{"formula": "Rb2LiCrI6", "sg": "P-3m1", "case": "-0.75% biaxial strain in the (0001) plane", "xc": "DFT (PBEsol)", "cell volume per atom [Å^3/atom]": 36.5}
{"formula": "trigonal Hf₂Ta₂S₅Se₃", "sg": "P3m1", "xc": "r2SCAN+D3(BJ)", "cell volume per atom [Å^3/atom]": 21.8}
{"formula": "nevskite (bismuth monoselenide)", "sg": "P3̄m1", "case": "+0.75% uniaxial strain parallel to [11̄00]", "xc": "r2SCAN+D3(BJ)", "cell volume per atom [Å^3/atom]": 30.0, "experiment": "unstrained BiSe (Fm-3m): volume = 26.87 Å³/atom (diffraction)"}
{"formula": "hexagonal Co₃Mn intermetallic", "sg": "P6̄m2", "xc": "r2SCAN+rVV10", "remark": "doubtful", "cell volume per atom [Å^3/atom]": 11.4}